According to r2SCAN, Mg4Cu3Ga [P4/mmm] (on the lattice of Mg4Au3Ga) has an average nearest-neighbour interatomic distance of 2.823 Å and a ⟨d⟩ from the Cu site to its 8 NNs of 2.805 Å.
According to PET-MAD-S 1.6 (machine-learned potential), zinc-blende ZnS [F-43m] (+0.8% biaxial strain in the (110) plane) has a lowest zone-center optical phonon frequency (negative if imaginary) of 270.9 cm⁻¹, an orientation-averaged phonon thermal conductivity at 300 K of 39.50 W/mK and an orientation-averaged phonon thermal conductivity at 300 K for isotopically pure material of 44.20 W/mK. In the lab, unstrained ZnS (F-43m) shows a thermal conductivity of 27 W/(m K) (300 K).
According to r2SCAN, dolomite-type SrMgC2O6 has a ΔH_f of -2.35 eV atom⁻¹.
At the r2SCAN level, NbNi4 [I4/m] shows a ρλ along the c-axis of 12.49 10⁻¹⁶ Ω m².